First-principles data

formula  symmetry  case  theory  remark  result  measured
Pt₅La  P6/mmm  -  PET-OMAD-S (machine-learned potential)  -  volume 18.4 Å³ per atom  volume 18.42 Å³/atom (diffraction)
6H-SiC  P6₃mc  -  r²SCAN  -  hole mass (harmonic mean over directions) 0.602 m_e  hole mass 1 m_e (6H)
AlYN₂  P3m1  -  GGA-PBE  -  computed band gap 1.71 eV  -
LiF  -  +1.5% strain along [001], no Poisson relaxation  HSE06@PBE  -  computed smallest direct gap 11.25 eV  unstrained LiF (Fm-3m): band gap 14.2 eV
CaGe  Cmcm  -  GGA-PBEsol  doubtful  mean Fermi velocity 3.823 10⁵ m/s  -
fluorite-type Al₂Pt  Fm3̄m  ε_biax = +4.5% in the (110) plane, all other strains zero  r²SCAN  -  resistivity at 300 K 8.6 μΩ cm  -
wurtzite AlN  P63mc  +2% biaxial strain in the (0001) plane  GGA-PBEsol  -  volume 10.8 Å³ per atom  unstrained AlN (P63mc): volume 10.43 Å³/atom (diffraction)
β′-AgMg  -  +1.5% biaxial strain parallel to (001)  PET-MAD-S 1.6 (machine-learned potential)  -  volume 18.1 Å³ per atom  unstrained AgMg (Pm-3m): volume 17.64 Å³/atom (diffraction)
xenotime-type LuPO₄  -  -  GGA-PBEsol  -  bulk modulus 157 GPa  bulk modulus 169.3 GPa (Hill average of elastic constants measured by Brillouin scattering)
c-BP  -  uniaxially strained by -2% along [111]  GGA-PBEsol  -  bulk modulus 180 GPa  unstrained BP (zinc blende, F-43m): bulk modulus 173 GPa (elastic measurements)
Ir₂GeSi  Fm3̄m  -  GGA-PBEsol  doubtful  density of states within about 0.2 eV of the Fermi level 1.126 states/eV per atom  -
InScN₂  P3m1  -  GGA-PBEsol  -  elastic constant C33 157.3 GPa; elastic constant C44 48.94 GPa; Poisson's ratio (Hill average) 0.348; longitudinal speed of sound in a polycrystal 6.176 km/s; transverse speed of sound in a polycrystal 2.980 km/s; elastic Debye temperature 407.2 K  -